Simulation summary

At the PET-OMAD-S (machine-learned potential) level, SnYCu (#186) shows a volume per atom of 20.8 Å³ per atom. As measured, TaPbSe2 (P-6m2) has a volume of 23.96 Å³/atom (diffraction). At the HSE06 level, TaPbSe2 (P-6m2) shows a volume per atom of 24.4 Å³ per atom. At the MS-PBEl level, TiSi (Cmcm) shows a volume per atom of 14.9 Å³ per atom. At the r2SCAN level, LiCa₂SrN (#123) shows a volume per atom of 26.7 Å³ per atom. At the r2SCAN+D3(BJ)-ATM level, SnNbZr (#139) (+1% biaxial strain parallel to (110)) shows a volume per atom of 21.4 Å³ per atom. At the r2SCAN level, InLaS₂ (#166) shows a volume per atom of 29.0 Å³ per atom. Experiment gives unstrained InAs (F-43m) a volume of 27.79 Å³/atom (diffraction). At the r2SCAN level, wurtzite indium arsenide (#186) (+1% strain applied along the [112̄0] axis) shows a volume per atom of 28.6 Å³ per atom. According to PET-MAD-S 1.6 (machine-learned potential), ZnHfO3 (R-3) has a volume per atom of 11.5 Å³ per atom.